Computed values

- ordered MoS0.5Se1.5 [#187], Bi_Mo defect (site 1 of 3), on 1 of 12 sublattice sites: r²SCAN+rVV10 theoretical gap between filled and empty levels 0.000 eV
- SnSSe [C2/m], sheet, 1 layer: HSE06 electron affinity 5.02 eV
- rocksalt AlN(0 0 1) slab, 10.1 Å thin film: r2SCAN theoretical smallest direct gap 3.874 eV; vs measured: AlN (F-43m): smallest direct gap 5.93 eV (film, spectroscopic ellipsometry)
- InBP2 [R3m]: r2SCAN theoretical smallest direct gap 0.472 eV
- Li2MgMn3O8 [R-3m], neutral Li vacancy, 28-atom cell: PBEsol theoretical widest gap near the Fermi level 0.694 eV, theoretical gap between filled and empty levels 0.000 eV
- HfNbC2 [#47], Y_Hf defect, +0.8% biaxial strain in the (100) plane (cubic {110}), 1 in 8 substituted: r2SCAN (remark: doubtful: it includes the strain energy of another functional's geometry) substitution energy 1.73 eV
- LaAl2Ge2 [#164], Lu_La defect, on 1 of 6 sublattice sites: PET-OMat-S (machine-learned potential) substitution energy 0.78 eV
- TiO2(B) [C2/m], neutral Ti vacancy (6-fold site), 36-atom cell, O-rich: MACE-MPA-0+D3(BJ) (machine-learned potential) defect formation energy 4.43 eV
- La3Si2 [#127], Lu_La defect (4-fold site), on 1 of 18 sublattice sites: PET-OMAD-S (machine-learned potential) substitution energy -0.12 eV
- NiCu2Al3 [#10], Va_Ni^× defect, 24 atoms per supercell, pure elements as reference: r2SCAN (remark: doubtful: it includes the strain energy of another functional's geometry) defect formation energy 1.38 eV
- ordered YSc0.5In0.5N2 [#8]: PBE volume 13.6 Å³/atom
- ordered In0.5Al0.5P0.5As0.5 [#160]: PBEsol lattice constant a 4.080 Å, lattice constant c 40.05 Å, density 4.274 g/cm³, mean distance to the nearest neighbour 2.452 Å, shortest distance between two atoms 2.355 Å
- HfZrNb2O8 [Pm], neutral O vacancy (next to 2 Nb and 1 Zr), 24-atom cell, from the pure elements: SevenNet-0 (machine-learned potential) defect formation energy 4.26 eV
- Mn6CuAlC2 [P4/mmm], Fe substituting for Mn (site 1 of 3), 1 in 24: PBEsol density of states within about 0.4 eV of the Fermi level 0.893 states/eV per atom, spin polarisation near the Fermi level -14.99 %, net spin moment of the cell 39.8 μB, largest spin moment on one atom 2.247 μB
- α-PtO2 [P-3m1], sheet, 4 layers: r²SCAN+D3(BJ) cleavage energy 0.50 J/m2
- Ta [Im-3m], (111) surface, 22.0 Å film: PBE work function 3.84 eV; vs measured: work function 4 eV (single crystal, (111) face, linear temperature fit extrapolated to 0 K, thermionic emission)
- CaAg(1 0 0) slab [#63], 8.2 Å thin film: WC (remark: doubtful: it includes the strain energy of another functional's geometry) surface energy 0.74 J/m2
- OsRuAs4(1 1 0) slab [#10], 10.6 Å thin film: MACE-MPA-0 (machine-learned potential) surface energy 1.20 J/m2
- ZnSnAsSb [#160]: PET-OMat-S (machine-learned potential) energy of formation -0.08 eV/atom
- YSc2InN4(1 0 0) slab [#119], 9.2 Å thin film: PBEsol mean distance to the nearest neighbour 2.207 Å, distance between the film's outermost nuclei 7.141 Å, shortest distance between two atoms 2.134 Å
- ilmenite-type MgGeO3 [#148]: LDA volume 9.5 Å³/atom; vs measured: volume 9.67 Å³/atom (diffraction)
- GeHfSiN4 [Pm]: PBE (remark: doubtful: it includes the strain energy of another functional's geometry) energy of mixing from GeSi2N4 and GeHf2N4 in the Pm structure 44.49 meV/atom
- Hf2S [#194]: MACE-MPA-0 (machine-learned potential) volume 19.6 Å³/atom
- ordered In0.5Al0.5As0.25Sb0.75 [#160], Cd_In defect (site 1 of 2), on 1 of 8 sublattice sites: vdW-DF-C09 (remark: doubtful: it includes the strain energy of another functional's geometry) substitution energy 0.48 eV